Task: estimate the GGA-PBE result for hexagonal lanthanum sesquioxide (-4.5% biaxial strain in the (11-20) plane).
Answer: computed lowest direct bandgap 3.941 eV
In the lab, La2O3 (C-form, Ia-3) shows an optical gap of 5.6 eV (film, onset of strong absorption, UV absorption edge).

Q: What does mBJ give for SrFe2HfO6 [R3]?
A: The computed lowest direct bandgap is 2.495 eV.

Task: estimate the GGA-PBEsol result for strontium titanium trioxide (SrTiO₃) [P4mm, #99] (remark: doubtful).
Answer: computed lowest direct bandgap 2.234 eV
As measured, SrTiO3 (perovskite, Pm-3m) has a smallest direct gap of 3.75 eV (ellipsometry).

Task: estimate the PBE0 result for cobaltic chloride (CoCl₃) [P3₂12, #153].
Answer: computed lowest direct bandgap 3.955 eV

Q: What does GGA-PBE give for beta-NaFeO2-type zinc germanium dinitride (-1.2% biaxial strain in the (010) plane)?
A: The computed lowest direct bandgap is 1.767 eV.
As measured, unstrained ZnGeN2 (orthorhombic, Pna21) has a band gap of 3.3 eV (direct).

Task: estimate the GGA-PBEsol result for a two-dimensional crystal of Cd₂SSe (on the lattice of Sn2SSe).
Answer: computed lowest direct bandgap 1.013 eV

Task: estimate the HSE06@PBE result for AsTaCl₈ [P2, #3].
Answer: computed lowest direct bandgap 3.433 eV

Q: What does GW (G0W0 from PBE) give for SnSiC₂ [P3m1, #156] (-0.75% biaxial strain in the (0001) plane)?
A: The computed lowest direct bandgap is 3.072 eV.